Simulation summary

formula & symmetry & method & Tc (anisotropic Eliashberg, r2SCAN) [K] & experimental value \\
\hline
Li2TlIn & Fm-3m, cubic & anisotropic Eliashberg theory in r2SCAN & 3.0 & - \\
LuThNH3 & P3m1, trigonal & anisotropic Eliashberg theory in r2SCAN & 25.0 & - \\
LaAgCd & P-62m, hexagonal & anisotropic Eliashberg theory in r2SCAN & 3.5 & - \\
Zr4TcOs3 & Im-3m, cubic & anisotropic Eliashberg theory in r2SCAN & 0.0 & - \\
D022 TaGa3 & - & anisotropic Eliashberg theory in r2SCAN & 0.0 & - \\
LiPd2H2 & I4/mmm, tetragonal & anisotropic Eliashberg theory in r2SCAN & 7.2 & - \\
TiZnAl2 & P4/mmm, tetragonal & anisotropic Eliashberg theory in r2SCAN & 0.0 & - \\
Nb6RhIn & Pm-3 & anisotropic Eliashberg theory in r2SCAN & 15.7 & - \\
IrTe2 & P-3m1 & anisotropic Eliashberg theory in r2SCAN & 5.3 & - \\
Li5Tl2 & R-3m, rhombohedral & anisotropic Eliashberg theory in r2SCAN & 1.3 & - \\
Li2AgB & P-3m1 & anisotropic Eliashberg theory in r2SCAN & 23.1 & - \\
CaRu2Si2 & I4/mmm & anisotropic Eliashberg theory in r2SCAN & 0.0 & - \\
Hf3MoTc2Ge3 & Amm2 & anisotropic Eliashberg theory in r2SCAN & 0.8 & - \\
ScMoC2 & P6_3/mmc, hexagonal & anisotropic Eliashberg theory in r2SCAN & 48.9 & - \\
CaTiPd2 & P4/mmm & anisotropic Eliashberg theory in r2SCAN & 0.0 & - \\
NbRu2Zn & Fm-3m, cubic & anisotropic Eliashberg theory in r2SCAN & 1.5 & - \\
CaIr2Si2 & I4/mmm, tetragonal & anisotropic Eliashberg theory in r2SCAN & 0.0 & - \\
Ba2Pd & R-3m & anisotropic Eliashberg theory in r2SCAN & 0.0 & - \\
Li3Ga2 & R-3m & anisotropic Eliashberg theory in r2SCAN & 0.2 & - \\
ScMo2B4 & Immm, orthorhombic & anisotropic Eliashberg theory in r2SCAN & 1.1 & - \\
CoBe2Si & I4/mmm, tetragonal & anisotropic Eliashberg theory in r2SCAN & 10.7 & - \\
Th4Si3Te2 & P-3m1 & anisotropic Eliashberg theory in r2SCAN & 0.0 & - \\
YMgRh4 & F-43m, cubic & anisotropic Eliashberg theory in r2SCAN & 1.6 & - \\
PdAu2 & I4/mmm, tetragonal & anisotropic Eliashberg theory in r2SCAN & 0.0 & - \\
Mg2IrH4 & C2/m, monoclinic & anisotropic Eliashberg theory in r2SCAN & 5.6 & - \\
LaGeH & Cmcm, orthorhombic & anisotropic Eliashberg theory in r2SCAN & 0.0 & - \\
LaRh3B2 & P6/mmm, hexagonal & anisotropic Eliashberg theory in r2SCAN & 7.6 & superconducting temperature = 2.82 K (CaCu5 type) \\
YAu2 & I4/mmm, tetragonal & anisotropic Eliashberg theory in r2SCAN & 0.0 & - \\
Pd3Cd & I4/mmm, tetragonal & anisotropic Eliashberg theory in r2SCAN & 0.0 & - \\
spinel copper cobalt sulfide & - & anisotropic Eliashberg theory in r2SCAN & 2.1 & superconducting temperature = 4.2 K (by resistivity, susceptibility and heat capacity, on a polycrystal) \\
KNb4O6 & P4/mmm & anisotropic Eliashberg theory in r2SCAN & 5.9 & - \\
LiSn4Se8 & F-43m, cubic & anisotropic Eliashberg theory in r2SCAN & 0.6 & - \\